Q: What does HSE06 give for scheelite-type silver pertechnetate in I4_1/a, tetragonal (under uniaxial strain of +2% in the [001] direction)?
A: The calculated energy band gap is 2.71 eV.

Q: What does PBEsol give for Mg5CuO6 in Cmmm?
A: The calculated energy band gap is 0.00 eV.

Task: estimate the LDA result for Ti2NbTa2C5 in R3m, rhombohedral (-3% uniaxial deformation along [1-100], cell otherwise fixed).
Answer: calculated energy band gap 0.00 eV

Task: estimate the HSE06 result for cubic perovskite CsCdF3 in Pm-3m (-0.8% biaxial strain in the (001) plane).
Answer: calculated energy band gap 5.43 eV

Q: What does WC give for FePdNi in Imm2, orthorhombic (under uniaxial strain of -3% in the [010] direction)?
A: The calculated energy band gap is 0.00 eV.

Q: What does HSE06 give for ordered Si0.5Ge0.5 in P2_1/m, monoclinic (under biaxial strain of +1% in the (001) plane)?
A: The calculated energy band gap is 1.10 eV.
In experiments on Si0.5Ge0.5 (alloy, amorphous), the optical gap is 1.43 eV (film, hydrogenated a-Si,Ge:H, about 50 at.% Ge, magnetron sputtered, Tauc plot).

Task: estimate the rev-vdW-DF2 result for matlockite-type BaFCl in P4/nmm.
Answer: calculated energy band gap 5.30 eV

Q: What does PBEsol give for ordered CuAl0.5Ga0.5O2 in Imm2, orthorhombic (+1% (001) biaxial strain, out-of-plane dimension fixed)?
A: The calculated energy band gap is 1.34 eV.
Experiment gives unstrained CuAl0.5Ga0.5O2 (alloy, R-3m) a band gap of 2.84 eV (optical absorption).

Task: estimate the HSE06@PBE result for Bi2O3 in Fd-3m.
Answer: calculated energy band gap 3.89 eV
As measured, Bi2O3 (phase not stated) has a band gap of 2.8 eV (n-type).

Q: What does PBE give for Mn3Ir in P6_3/mmc, hexagonal (sheared by +3.6% between the [1-100] and [0001] axes)?
A: The calculated energy band gap is 0.00 eV.
Measurements on unstrained Mn3Ir (L12 (AuCu3 type), Pm-3m) find a band gap of 0 eV (metallic, no gap).

Task: estimate the HSE06 result for ordered CdS0.25Se0.25Te0.5 in P3m1, trigonal.
Answer: calculated energy band gap 1.05 eV

Q: What does PBEsol give for KBr in Pm-3m?
A: The calculated energy band gap is 3.96 eV.
Experiment gives KBr (phase not stated) a band gap of 7.4 eV (from Wannier series limit, n=1 and 2 lines, optical exciton series).

Q: What does optB88-vdW give for ordered Ca0.5Sr0.5HfO3 in P4/mmm, tetragonal?
A: The calculated energy band gap is 3.77 eV.

Task: estimate the rev-vdW-DF2 result for HfPtSe4 in C2/m, monoclinic (under biaxial strain of -2.4% in the (100) plane).
Answer: calculated energy band gap 0.00 eV

Task: estimate the rSCAN result for PbSn4Te5 in I4/mmm, tetragonal.
Answer: calculated energy band gap 0.30 eV

Q: What does vdW-DF2 give for TiPI in P3m1, trigonal?
A: The calculated energy band gap is 0.95 eV.